crystal & symmetry & system & expt. & method & remark & V/N [Å^3/atom] \\
\hline
Nb2MoRu & Fm-3m, No. 225 & - & - & DFT-r2SCAN & - & 16 \\
Sn4PbS2Se3 & Imm2, No. 44 & pressure: 1 GPa & - & PET-OMat-S (machine-learned potential) & - & 27 \\
In2Al4N3As3 & P3m1 & - & - & r2SCAN-L & - & 18 \\
HgInBiSe & R3m & - & - & DFT (LDA) & - & 32 \\
ordered Ba0.5Ca0.5Te & R-3m, No. 166 & - & - & DFT-PBEsol & - & 36 \\
alpha-GeTe & R3m, No. 160 & +3% uniaxial deformation along [11-20] & unstrained GeTe (Fm-3m): volume 27.16 Å³/atom (diffraction) & DFT-r2SCAN & - & 28 \\
Mo2TiSi3 & Amm2, No. 38 & +1.5% uniaxial deformation along [010] & - & rev-vdW-DF2 & - & 14 \\
PdPt7In4 & P-1, No. 2 & - & - & DFT-PBEsol & - & 16 \\
Sc2Co3Ir & R-3m & - & - & DFT-HSE06 & doubtful: a missing or small moment may come from starting with too little spin, or none & 14 \\
Ga3AlAs2Sb2 & R3m, No. 160 & -1% uniaxial deformation along [1-100] & - & DFT (LDA) & - & 25 \\
MgPdGa & P-6m2, No. 187 & - & - & DFT-PBEsol & - & 16 \\
Ti4Pd3PtGe4 & P-43m & - & - & DFT-PBEsol & - & 17 \\
MgZn2SSe2 & Cm & - & - & DFT-PBEsol & - & 22 \\
Rb2GeF4Br2 & I4/mmm, No. 139 & - & - & r2SCAN+SOC & - & 25 \\
C11b Cr2Al & I4/mmm & -0.8% biaxial strain in the (110) plane & - & TM & - & 12 \\
PdAlO2 & R-3m, No. 166 & - & - & r2SCAN+rVV10 & - & 10 \\